Task: estimate the optB86b-vdW result for L12 Zr$_{3}$Al.
Answer: volume 20.6 Å³/atom
When it is measured, the volume is 21.18 Å³/atom (diffraction).

Task: estimate the LDA result for zinc-blende CdS.
Answer: computed band gap 0.95 eV
When CdS (F-43m) is measured, the band gap is 2.42 eV (sphalerite, 298 K).

Task: estimate the BLYP result for titanite (CaTiSiO$_{5}$) (space group C2/c, #15).
Answer: lattice constant a 6.741 Å, lattice constant b 8.819 Å, lattice constant c 7.187 Å and cell angle β 114.35 degrees

Task: estimate the r²SCAN+D3 result for FeSi-type MnSi.
Answer: volume 11.7 Å³/atom
When it is measured, the volume is 11.82 Å³/atom (diffraction).

Q: What does revPBE+D3 give for cubic GeTe (space group Fm-3m, #225)?
A: The volume is 25.4 Å³/atom.
In the lab, it shows a volume of 27.27 Å³/atom (diffraction).

Q: What does DD-r²SCANH with spin-orbit coupling give for ZnAl$_{2}$O$_{4}$ spinel (space group Fd-3m, #227) (on the r2SCAN structure)?
A: The computed band gap is 7.75 eV.

Q: What does PBE give for HgTe (space group F-43m, #216)?
A: The lattice constant a is 6.650 Å.
Experiment gives HgTe (F-43m) a = 6.429 Å (sphalerite, 298 K).

Q: What does SCAN give for IrGe (space group Pnma)?
A: The formation energy is -0.41 eV/atom.
In experiments on IrGe (Pnma), the formation enthalpy is -66.21 kJ/mol, or -0.3431 eV/atom (direct synthesis calorimetry).

Task: estimate the r²SCAN+rVV10 result for rock-salt LaP (space group Fm-3m, #225).
Answer: volume 27.7 Å³/atom
When it is measured, the volume is 27.34 Å³/atom (diffraction).

Task: estimate the r2SCAN result for LaCoGe$_{3}$ (space group I4mm, #107).
Answer: spin moment of Co 0.00 μB

Q: What does BLYP give for monazite-(Nd) (NdPO$_{4}$)?
A: The isotropic shear modulus is 50.7 GPa, the isotropic Young's modulus is 131 GPa, the isotropic Poisson's ratio is 0.292, the elastic constant C11 is 219 GPa, the elastic constant C12 is 66.7 GPa and the elastic constant C13 is 73.0 GPa.
Experiment gives NdPO4 (P21/c) a shear modulus of 63 GPa (polycrystal) and a Young's modulus of 164 GPa (polycrystal).

Q: What does DD-r²SCANH with spin-orbit coupling give for Tl$_{3}$TaS$_{4}$ (space group I-43m, #217) (on the r2SCAN+rVV10 structure)?
A: The computed least direct gap is 3.33 eV.
In the lab, it shows an optical gap of 2.6 eV (optical transmittance edge).